Q: What does r2SCAN+rVV10 give for Ti2V2Co (I4/mmm)?
A: The formation energy is -0.15 eV atom⁻¹.

Task: estimate the BEEF-vdW, on RPBE's structures result for the (101) surface of L10 MnGa (P4/mmm).
Answer: energy of adsorption E<sub>ad</sub> of oxygen at the BEEF-vdW level -0.42 eV, energy of adsorption E<sub>ad</sub> of nitrogen at the BEEF-vdW level 0.12 eV and BEEF-vdW adsorption energy of N relative to that of O 0.53 eV

Task: estimate the HSE06 with spin-orbit coupling where it matters, at 300 K result for monoclinic HfMo<sub>2</sub>O<sub>8</sub> (C2/c).
Answer: n-type DOS effective mass m<sub>d</sub>* at the HSE06 level 1.59 mₑ

Q: What does r2SCAN+rVV10 give for a (001) slab of Ag<sub>2</sub>PbSe<sub>3</sub> (Cc)?
A: The surface energy γ is 0.39 J m-2.

Q: What does r2SCAN give for Ac<sub>2</sub>O<sub>3</sub> (Ia-3)?
A: The D<sub>calc</sub> is 8.09 g/cc, the E<sub>compound</sub> − E<sub>competing</sub> phases is 13 meV per atom and the cohesive energy of the solid is 6.69 eV atom⁻¹.
Experimentally, Ac2O3 (hexagonal, P-3m1) has a density of 9.19 g/cm³ (293 K).

Q: What does HSE06 give for TlYO3 (R3c)?
A: The calculated electronic band gap is 2.39 eV.

Q: What does r2SCAN+rVV10 give for RbVO<sub>3</sub> (Pbcm)?
A: The D<sub>calc</sub> is 3.68 g/cc, the E<sub>compound</sub> − E<sub>competing</sub> phases is -20 meV per atom and the cohesive energy of the solid is 5.44 eV atom⁻¹.

Q: What does r2SCAN give for a (10-10) slab of SrIn<sub>2</sub>P<sub>2</sub> (P6<sub>3</sub>/mmc)?
A: The work function is 3.23 eV.

Task: estimate the r2SCAN+U (on a learned potential's structures, which DFT didn't relax again where its forces were small, with any size correction from that potential's own relaxations) result for LuMoO<sub>4</sub> (C2/c).
Answer: E<sub>m</sub> (H_i, lowest-barrier path) 0.404 eV

Task: estimate the the study of doping limits (r2SCAN, against HSE06's band edges) result for Cu<sub>2</sub>CdSnSe<sub>3</sub>S (Cm).
Answer: n-type doping limit (E<sub>CBM</sub> − E<sub>F</sub>) 0.053 eV and p-type doping limit relative to the valence band maximum 0.13 eV

Q: What does r2SCAN+rVV10 give for Gd2SnI2 (P-3m1)?
A: The D<sub>calc</sub> is 6.34 g/cc, the E<sub>compound</sub> − E<sub>competing</sub> phases is -10 meV per atom and the cohesive energy of the solid is 4.27 eV atom⁻¹.

Task: estimate the r2SCAN result for HfVSi (Pnma).
Answer: formation energy -0.77 eV atom⁻¹

Task: estimate the r2SCAN+rVV10 result for GdICl<sub>2</sub> (C2/m).
Answer: bulk elastic modulus 13 GPa

Q: What does r2SCAN give for a (130) slab of MgIr<sub>4</sub>B<sub>4</sub> (P4<sub>2</sub>/n)?
A: The work function is 5.08 eV.

Q: What does r2SCAN give for a (111) slab of La<sub>3</sub>IrCd<sub>3</sub> (Fd-3m)?
A: The surface energy γ is 0.77 J m-2.

Task: estimate the r2SCAN result for a (001) slab of CaAsI (P2<sub>1</sub>/m).
Answer: surface energy γ 0.03 J m-2

Q: What does HSE06 with spin-orbit coupling where it matters, averaged at 300 K, over all directions give for MgBeSn<sub>2</sub>P<sub>4</sub> (I-4)?
A: The HSE06 mean hole effective mass m<sub>h</sub>* is 0.54 mₑ.

Q: What does r2SCAN give for FeWN<sub>2</sub> (P6<sub>3</sub>/mmc)?
A: The net magnetization is 0.00 μ_B/atom.

Task: estimate the r2SCAN result for Ca<sub>9</sub>Si<sub>5</sub> (P6<sub>3</sub>/m).
Answer: formation energy -0.51 eV atom⁻¹

Task: estimate the HSE06 result for Mg3MoO6 (R3) (remark: with a line 95% as strong at 657 cm⁻¹).
Answer: strongest IR peak position in HSE06 493 1/cm

Q: What does r2SCAN give for chalcopyrite CdGeAs<sub>2</sub>?
A: The net magnetization is 0.00 μ_B/atom.

Q: What does r2SCAN+U give for ZnV<sub>2</sub>O<sub>4</sub> (I4<sub>1</sub>/a)?
A: The calculated electronic band gap is 1.39 eV.

Q: What does r2SCAN give for a (321) slab of Y<sub>2</sub>C<sub>3</sub> (I-43d)?
A: The surface energy γ is 1.28 J m-2.

Q: What does r2SCAN give for Zr<sub>2</sub>CuSb<sub>3</sub> (P-4m2)?
A: The net magnetization is 0.00 μ_B/atom.

Task: estimate the r2SCAN result for BaYMg<sub>17</sub> (R3m).
Answer: average formation energy E<sub>f</sub> for a vacancy set 1.10 eV

Task: estimate the HSE06 result for TlVO<sub>3</sub> (Pbcm).
Answer: calculated electronic band gap 3.88 eV

Q: What does r2SCAN give for a (111) slab of Ag<sub>8</sub>InGa<sub>7</sub>O<sub>16</sub> (P1) (remark: may be polar)?
A: The surface energy γ is 0.94 J m-2.

Task: estimate the r2SCAN result for HfNb5C4 (C2/m).
Answer: volume per atom 13.4 Å^3/atom

Q: What does r2SCAN give for Mn<sub>5</sub>Al (P-3m1) (elements: metals)?
A: The formation energy of the most stable exchange antisite pair is 0.14 eV.

Task: estimate the r2SCAN+rVV10 result for a (11-22) slab of MgGa<sub>5</sub> (P6/mmm) (remark: perhaps lowered by a distortion).
Answer: surface energy γ 0.27 J m-2

Task: estimate the r2SCAN result for Mo<sub>15</sub>Se<sub>19</sub> (R-3c).
Answer: volume per atom 23.4 Å^3/atom
As measured, it has a volume of 22.53 Å³/atom (diffraction).

Q: What does r2SCAN give for P at infinite dilution in Zr<sub>3</sub>InN (Cmcm)?
A: The phosphorus heat of solution is -2.59 eV, the solution energy of P at the solubility limit is 0.78 eV and the relaxation volume of the P solute is -11.9 Å3.